Simulation summary

mTASK predicts that Dy4GaSbS9 in Aea2 (on the r2SCAN structure) (remark: 4f levels left out) has a computed smallest direct band-gap energy E_g,dir of 3.54 eV. Experiment gives it a band gap of 2.58 eV (orthorhombic).
rVV10 gives rock salt ZrN a polycrystalline shear modulus G of 140 GPa, a polycrystalline elastic modulus E of 353 GPa, an effective isotropic Poisson ratio of 0.257, an elastic stiffness coefficient c11 of 506 GPa, an elastic stiffness coefficient c12 of 110 GPa and an elastic stiffness coefficient c13 of 110 GPa. Experiment gives ZrN (Fm-3m) a shear modulus of 157 GPa (cubic rocksalt), a Young's modulus of 510 GPa (fcc), a Poisson's ratio of 0.22 (sound velocity), a C11 of 471 GPa (295 K, neutron scattering) and a C12 of 88 GPa (295 K, neutron scattering).
r2SCAN+D3 predicts that c-BP has a polycrystalline shear modulus G of 177 GPa, a polycrystalline elastic modulus E of 396 GPa, an effective isotropic Poisson ratio of 0.118, an elastic stiffness coefficient c11 of 367 GPa, an elastic stiffness coefficient c12 of 75.9 GPa and an elastic stiffness coefficient c13 of 75.9 GPa. When BP (F-43m) is measured, the shear modulus is 136 GPa, the Young's modulus is 324 GPa, the Poisson's ratio is 0.19, the C11 is 315 GPa (293 K) and the C12 is 100 GPa (293 K).
GGA-PBEsol predicts that K3Nb2AsSe11 in Cc has a unit cell dimension a of 14.830 Å, a b-axis length of 12.930 Å, a c-axis lattice parameter of 9.762 Å and an angle β between lattice vectors a and c of 99.45 °.
GGA-PBEsol predicts that α-MnAs has a unit cell dimension a of 3.589 Å and a c-axis lattice parameter of 5.278 Å. In the lab, it shows a = 3.71, c = 5.691 Å (NiAs type, 293 K).
revPBE gives pyrite FeS₂ a longitudinal elastic wave velocity of 8.03 km s⁻¹, a transverse sound velocity v_t of 5.12 km s⁻¹ and a Θ_D of 702 K. Experiment gives FeS2 (Pa-3) a longitudinal speed of sound of 8.021 km/s (pyrite), a transverse speed of sound of 5.45 km/s (pyrite) and a Debye temperature of 645 K (pyrite, calorimetric).
vdW-DF-cx predicts that Ni₃Ce₇ in P6₃mc (remark: it relaxed far from the starting structure) has a net magnetization of 0.0 μB per atom.
r2SCAN+D3 gives fluorite CdF₂ in Fm3̄m a formation energy per atom of -2.5 eV atom⁻¹. In experiments on it, the formation enthalpy is -164.9 kcal/mol, or -2.384 eV/atom (298 K).